DFT results

HSE06 gives pyrochlore La2Ti2O7 in Fd-3m a theoretical band gap of 4.36 eV. As measured, La2Ti2O7 (P21) has an optical gap of 4.05 eV (from a Tauc plot, at an unstated temperature, by diffuse reflectance, on a powder). PBEsol predicts that monoclinic Ti3Si3C5 in Cm, monoclinic has a volume of 10.1 Å³/atom. HSE03 gives trigonal CsVMo2O8 in P-3m1, trigonal (under an applied pressure of 4 GPa) a theoretical band gap of 0.00 eV. LDA predicts that CdHgTe2 in R3m has a volume of 33.8 Å³/atom. LDA (VWN) predicts that orthorhombic ordered Mg0.75Zn0.25F2 in Cmmm, orthorhombic has a theoretical smallest direct gap of 5.646 eV. PBE predicts that SrFe2PbO6 in P4/mmm has a lattice constant a of 3.869 Å, a lattice constant c of 7.748 Å, a density of 7.194 g/cm³ and a mean distance to the nearest neighbour of 2.091 Å. HSE06@PBE predicts that rhombohedral LaYAl2O6 in R32, rhombohedral (+1.2% equibiaxial strain in (0001)) has a theoretical band gap of 6.70 eV. PBEsol gives ReO3-type AlF3 (+0.75% equibiaxial strain in (111)) a lattice constant a of 3.618 Å, a density of 2.946 g/cm³, a mean distance to the nearest neighbour of 1.809 Å, a shortest distance from Al to its first shell of neighbours of 1.809 Å, a longest distance from Al to its first shell of neighbours of 1.809 Å and a strain normal to the (111) plane of -0.696 %. As measured, unstrained AlF3 (trigonal, R-3c) has a density of 3.1 g/cm³. PBEsol gives monoclinic LiCrS2 in C2/m, monoclinic a largest spin moment on one atom of 2.656 μB. In the lab, LiCrS2 (phase not stated) shows an ordered moment of 2.26 μB (for Cr, 4.2 K). MACE-MPA-0 (machine-learned potential) gives fcc Ni (starting from orthorhombic Fmmm) a bulk modulus of 216 GPa. As measured, it has a bulk modulus of 183 GPa (fcc, polycrystal). rev-vdW-DF2 gives YCo5 in P6/mmm a net magnetic moment of 1.12 μB/atom. In experiments on it, the saturation moment per atom is 1.39 μB (CaCu5 type, 4.2 K). MACE-MPA-0 (machine-learned potential) gives Ni4N in P-43m a longitudinal speed of sound in a polycrystal of 4.869 km/s, a transverse speed of sound in a polycrystal of 1.357 km/s and an elastic Debye temperature of 211.4 K. PBEsol predicts that CdGeN2 in P3m1 (+2% biaxial strain in the (10-10) plane) has a volume of 13.7 Å³/atom. PW91 gives orthorhombic Mg2ZrTiO6 in Pmm2, orthorhombic (remark: doubtful: it includes the strain energy of another functional's geometry) a formation energy of -2.88 eV/atom. RPBE predicts that orthorhombic WMoC in Pnc2, orthorhombic (uniaxial strain ε = +1% along [100]) has a density of states within about 0.4 eV of the Fermi level of 0.531 states/eV per atom. PBE gives Ta2W3MoN6 in P3m1 (+2% biaxial strain in the (11-20) plane) a lattice constant a of 3.042 Å, a lattice constant c of 19.20 Å, a density of 12.09 g/cm³, a mean distance to the nearest neighbour of 2.012 Å, a shortest distance from W to its first shell of neighbours of 1.986 Å and a longest distance from W to its first shell of neighbours of 2.125 Å. LDA predicts that trigonal Pb5Ge2Si5 in P3m1, trigonal (under an applied pressure of 8 GPa) has a volume of 23.1 Å³/atom. PBE predicts that Ti2V2Si3Ge in Pm (-1.2% uniaxial strain along [100]) has a density of states within about 0.2 eV of the Fermi level of 0.720 states/eV per atom, an energy relative to the unstrained cell of 1.713 meV/atom and a uniaxial stress, positive in tension of -3.126 GPa. PBE gives Na2PtO6 in R-3 (at 3 GPa) a change in volume of -4.335 %. MACE-MPA-0 (machine-learned potential) predicts that MoNbCN in R3m (at 3 GPa) has a volume of 10.6 Å³/atom. PET-OMat-S (machine-learned potential) gives monoclinic Fe3CoNi2 in C2/m, monoclinic (uniaxial strain ε = -1% along [001]) an energy relative to the unstrained cell of 0.676 meV/atom and a uniaxial stress, positive in tension of -2.032 GPa. PET-MAD-S 1.6 (machine-learned potential) gives orthorhombic Na2Au4CdS4 in Ibam, orthorhombic (remark: without LO-TO splitting) a highest zone-center phonon frequency of 359 cm-1. r²SCAN gives AlGaN2 in P4/mmm a shear modulus (Hill average) of 193.3 GPa, a Young's modulus (Hill average) of 465.1 GPa, an elastic constant C11 of 580.4 GPa, an elastic constant C12 of 18.17 GPa and an elastic constant C13 of 186.2 GPa. PBEsol predicts that cubic BaSnO3 has a theoretical band gap of 0.70 eV. Experimentally, BaSnO3 (Pm-3m) has a band gap of 3.1 eV (perovskite).